First-principles data

DFT (PBE) predicts that Pt2Si3 (space group P-3m1, trigonal) has a mean atomic volume of 16.3 Å3/atom. DFT (PBEsol) gives 3C-AlN a mean atomic volume of 10.5 Å3/atom. As measured, AlN (P63mc) has a volume of 10.43 Å³/atom (diffraction). MACE-MPA-0 (machine-learned potential) predicts that SrRh2 (space group Fd-3m, cubic) has a mean atomic volume of 19.6 Å3/atom. EAM (force field) predicts that Au ((001) plane strained biaxially by +2%) has a mean atomic volume of 17.1 Å3/atom. As measured, unstrained Au (Fm-3m) has a volume of 16.96 Å³/atom (diffraction). PET-OMat-S+D3(BJ) (machine-learned potential) gives YGaN2 (space group P-4m2) a mean atomic volume of 14.6 Å3/atom. DFT (PBEsol) predicts that Zr2N2S (space group P-3m1) (-1% biaxial strain in the (0001) plane) has a mean atomic volume of 14.1 Å3/atom. In the lab, unstrained Zr2N2S (P-3m1) shows a volume of 14.43 Å³/atom (diffraction). DFT (PBEsol) predicts that NaCl-type SnSe has a mean atomic volume of 26.3 Å3/atom. In the lab, it shows a volume of 27.27 Å³/atom (diffraction). r2SCAN meta-GGA gives kotulskite (PdTe) (space group P63/mmc) (-3.6% uniaxial strain along [0001]) a mean atomic volume of 21.4 Å3/atom. Experiment gives unstrained PdTe (P63/mmc) a volume of 21.17 Å³/atom (diffraction). PW91 gives KF (space group Fm-3m) a mean atomic volume of 19.7 Å3/atom. Experiment gives it a volume of 19.11 Å³/atom (diffraction). MACE-MPA-0 (machine-learned potential) predicts that B2 PdCu (space group Pm-3m, cubic) (uniaxially strained by +1% along [110]) has a mean atomic volume of 13.8 Å3/atom. In experiments on unstrained PdCu (Pm-3m), the volume is 13.34 Å³/atom (diffraction). PBE+D3 gives ZnSe (space group Cmc21, orthorhombic) a mean atomic volume of 23.3 Å3/atom. Experimentally, ZnSe (F-43m) has a volume of 22.76 Å³/atom (diffraction). non-SCC DFTB (tight binding) gives beta-cristobalite SiO2 (space group I-42d, tetragonal) a mean atomic volume of 14.1 Å3/atom. Experiment gives SiO2 (P3221) a volume of 12.55 Å³/atom (diffraction). MACE-MPA-0 (machine-learned potential) predicts that In2GaN3 (space group P-3m1, trigonal) ((0001) plane strained biaxially by +3%) has a mean atomic volume of 12.4 Å3/atom. DFT (PBEsol) gives TaWGe4 (space group P4/mmm, tetragonal) a mean atomic volume of 15.4 Å3/atom. PBE+D3(BJ) predicts that 3C-SiC (space group F-43m) (-1% uniaxial strain along [110]) has a mean atomic volume of 10.2 Å3/atom. Experimentally, unstrained SiC (F-43m) has a volume of 10.35 Å³/atom (diffraction). DFT (PBEsol) gives KScTe2 (space group R-3m, rhombohedral) a mean atomic volume of 31.4 Å3/atom. MACE-MPA-0 (machine-learned potential) predicts that AlB2-type YB2 (space group P6/mmm) (-3.6% biaxial strain in the (0001) plane) has a mean atomic volume of 11.3 Å3/atom. In experiments on unstrained YB2 (P6/mmm), the volume is 11.98 Å³/atom (diffraction). SevenNet-0 (machine-learned potential) predicts that beta-GaN has a mean atomic volume of 11.7 Å3/atom. Experiment gives GaN (P63mc) a volume of 11.52 Å³/atom (diffraction). DFT (PBEsol) predicts that LiRhGa2 (space group Fm-3m) has a mean atomic volume of 13.4 Å3/atom. Experiment gives it a volume of 13.55 Å³/atom (diffraction). r2SCAN meta-GGA gives zinc-blende BAs a mean atomic volume of 13.7 Å3/atom. When BAs (F-43m) is measured, the volume is 13.63 Å³/atom (diffraction). DFT (PBEsol) predicts that Ru2RhNi (space group P3m1, trigonal) has a mean atomic volume of 12.8 Å3/atom. DFT (PBEsol) gives B3N2P (space group I-4m2, tetragonal) ((100) plane strained biaxially by -2%) a mean atomic volume of 7.3 Å3/atom. SevenNet-0+D3(BJ) (machine-learned potential) gives CsAu (space group Pm-3m) (+1.6% biaxial strain in the (110) plane) a mean atomic volume of 39.3 Å3/atom. When unstrained CsAu (Pm-3m) is measured, the volume is 38.60 Å³/atom (293 K, diffraction). r2SCAN meta-GGA predicts that Zr2Si (space group I4/mcm, tetragonal) has a mean atomic volume of 19.4 Å3/atom. In experiments on it, the volume is 19.39 Å³/atom (diffraction). EAM (force field) gives Zr2Ni (space group I4/mcm, tetragonal) (under an applied pressure of 1.5 GPa) a mean atomic volume of 17.6 Å3/atom. Experimentally, Zr2Ni (I4/mcm) at ambient pressure has a volume of 18.32 Å³/atom (diffraction). AM05 predicts that zinc-blende HgSe (space group F-43m, cubic) has a mean atomic volume of 29.1 Å3/atom. As measured, it has a volume of 28.07 Å³/atom (diffraction). DFT (PBE) predicts that NaInO2 (space group P63/mmc) has a mean atomic volume of 16.1 Å3/atom. DFT-LDA gives KLi3F4 (space group Pm-3m) a mean atomic volume of 11.6 Å3/atom. PBE+D3(BJ)+SOC gives NiAs-type SnCu a mean atomic volume of 18.4 Å3/atom. When it is measured, the volume is 19.33 Å³/atom (diffraction). DFT-LDA predicts that NaNCO (space group R3m, rhombohedral) has a mean atomic volume of 12.9 Å3/atom. In the lab, NaNCO (R3m) shows a volume of 13.93 Å³/atom (diffraction). DFT (PBEsol) gives SnGeO4 (space group I-4m2, tetragonal) a mean atomic volume of 12.2 Å3/atom. AM05 gives Ir3Si (space group Pm-3m, cubic) a mean atomic volume of 13.5 Å3/atom.